With r2SCAN, we obtain for Mo3AlGa2Sb3 (space group #42) ((100) biaxial strain, ε = -0.8%) a volume of 16.9 Å³/atom.

Calculations on Ca2Pd2Zn (space group Immm) with PBEsol yield a volume of 20.7 Å³/atom.

With r2SCAN+SOC, we obtain for LaGa3Al (space group #107) a volume of 20.7 Å³/atom.

With PBEsol, we obtain for MgAgSe2O6 (space group C2/m) (+2.4% uniaxial strain along [100]) a volume of 14.9 Å³/atom.

Calculations on Ga4NP2As (space group Cm) (+1.2% biaxial strain in the (001) plane) with SevenNet-0 (machine-learned potential) yield a volume of 19.6 Å³/atom.

With LDA, we obtain for MgHg4Se2Te3 (space group I-4m2) a volume of 30.3 Å³/atom.

Calculations on NaCd2GaSe4 (space group Pmn21) with HSE06 yield a volume of 28.2 Å³/atom.

Calculations on CoNiSn4 (space group #166) with BEEF-vdW yield a volume of 20.7 Å³/atom.

With r2SCAN, we obtain for L12 Mn3Pt (space group Pm-3m) a volume of 15.2 Å³/atom. Experiment gives it a volume of 14.08 Å³/atom (diffraction).

Calculations on Cs4AuCuAs2 (space group #12) (uniaxially strained by +0.75% along [100]) with r2SCAN+rVV10 yield a volume of 34.4 Å³/atom.

With r2SCAN, we obtain for ZnPbBi2 (space group #122) a volume of 36.1 Å³/atom.

Calculations on Cd3Ga3Sb3Se2S (space group #8) with r2SCAN yield a volume of 28.3 Å³/atom.